We ran GGA-PBE on In$_4$GaP$_4$As (Cm) and found that its calculated direct gap E$_g$,dir is 0.448 eV. When ordered Sc$_{0.25}$Al$_{0.75}$N (Pm-3m) (+3% uniaxial strain along [110], other dimensions held) is calculated with GW (G0W0 from PBE), the calculated direct gap E$_g$,dir is 3.276 eV. When InGa5P5As (P3m1) (+1% uniaxial strain along [0001]) is calculated with HSE06@PBE, the calculated direct gap E$_g$,dir is 1.406 eV. When carobbiite (KF) is calculated with PBE+D3, the calculated direct gap E$_g$,dir is 6.061 eV. In experiments on it, the band gap is 10.8 eV. When Cu$_2$AlGaO$_4$ (P-3m1) is calculated with GW (G0W0 from PBE), the calculated direct gap E$_g$,dir is 3.041 eV. We ran HSE06@PBE on Cs$_2$Na$_2$OBr$_2$ (I4/mmm) and found that its calculated direct gap E$_g$,dir is 2.395 eV. When Na$_3$VO$_4$ (I-42m) is calculated with r2SCAN+SOC, the calculated direct gap E$_g$,dir is 4.503 eV. We ran RPBE on BaPbTiSnO$_6$ (P4$_2$/mmc) (-2.4% uniaxial strain along [001]) and found that its calculated direct gap E$_g$,dir is 2.694 eV.